Compound & Symmetry & System & Method & Remark & Result & experiment \\
\hline
Mo1 N3 Ti1 Zr1 & Imm2 & - & LDA & - & computed E_g 0.00 eV & - \\
InAlSe2Te & Cm & +1.6% biaxial strain in the (001) plane & HSE06+D3(BJ) & doubtful: the gap is so narrow that the bands may be crossed or inverted & computed minimum direct band gap 1.023 eV & - \\
F4 K1 Tl3 & Pm & - & mBJ & doubtful & m_h* (harmonic average over directions) 1.814 mₑ & - \\
Au1 In1 Se4 & C2/m & - & r²SCAN & without LO-TO splitting & highest phonon wavenumber at q = 0 (without LO–TO splitting) 229 cm^-1 & - \\
N1 Sc6 Sn2 & Fm-3m & - & HSE12 & - & B_0 89 GPa & - \\
MgLu3C & Pm-3m & on the lattice of MgY3C & HSE06 & - & N(E) within ~0.2 eV of E_F 0.520 states/eV per atom & - \\
AlAs & P42/mnm & -1.2% uniaxial strain along [110] & r²SCAN & - & lattice constant a 6.865 Å; unit-cell parameter c 4.044 Å; D_calc 3.552 g cm⁻³; nearest-neighbor distance averaged over all atoms 2.438 Å; shortest As–neighbor distance in the first coordination shell 2.435 Å; first-shell As bond distance (max.) 2.471 Å & unstrained AlAs (zincblende, F-43m): density 3.76 g/cm³ \\
CuPO2 & I-42d & on the lattice of CuBO2 & LDA & - & N(E) within ~0.2 eV of E_F 0.362 states/eV per atom & - \\
Hf4PdAl & I422 & - & PET-OMat-S (machine-learned potential) & - & frequency of the lowest Γ-point optical mode (negative values denote imaginary frequencies) 64.31 cm^-1 & - \\
Nb3 Pd1 & Cmmm & - & TPSS & - & computed E_g 0.00 eV & - \\
CdZnS2 & R3m & -0.8% uniaxial strain along [0001] & GGA-PBEsol & - & cell volume per atom 21.8 Å³ per atom & - \\
CaY2TiO6 & R3 & on the lattice of CaIn2TiO6 & HSE06 & - & computed minimum direct band gap 5.505 eV & - \\
Hf4CoSi & I422 & - & r²SCAN & - & D_calc 12.26 g cm⁻³; nearest-neighbor distance averaged over all atoms 2.704 Å; lattice constant a 6.432 Å; unit-cell parameter c 5.246 Å; average of the 15 shortest interatomic distances from the Hf site 3.140 Å & - \\
Ge1 Ru2 Si1 Y1 & I4mm & +3% biaxial strain parallel to (001), zero out-of-plane strain & HSE06 & - & energy difference ΔE with respect to the unstrained lattice 35.36 meV/atom; average in-plane stress (tensile positive) 10.52 GPa & - \\
alpha-AgGaO2 & R-3m & -1% uniaxial strain along [11-20] & GW (G₀W₀@HSE06) & - & computed E_g 2.42 eV & unstrained AgGaO2 (R-3m): optical gap 2.4 eV (powder, optical onset) \\
Cu2 Li1 S4 V1 & P-42m & - & PET-OMat-S (machine-learned potential) & - & B_0 26 GPa & - \\